First-principles data

Cd3SSeTe(010) slab (No. 8), 8.7 Å thick film | HSE06@PBE | calculated band gap: 2.29 eV
GaAlN2 (P3m1), (11-20) surface, 6.2 Å film | HSE06@PBE | calculated band gap: 3.60 eV
HgSO4 (Pmn21), (100) surface, 9.8 Å film | HSEsol | calculated band gap: 3.07 eV; vs lab value: bulk HgSO4 (Pmn21): band gap 4.13 eV (298 K, UV-Vis-NIR transmittance)
Mg5Zn2O7(001) slab (No. 12), 13.2 Å thick film | HSE06@PBE | calculated band gap: 3.70 eV
SnPtS2Se2 (No. 10), atomically thin sheet, 2 monolayers | LDA | calculated band gap: 0.77 eV
CsCl-type cesium bromide (No. 221) | PBEsol+D3 | calculated band gap: 4.46 eV; vs lab value: band gap 7.3 eV
InAl4P5(11-20) slab (No. 160), 7.8 Å thick film | PBEsol | calculated band gap: 1.29 eV
Mn2AlSb (P21), (001) surface, 9.9 Å film | revPBE | calculated band gap: 0.00 eV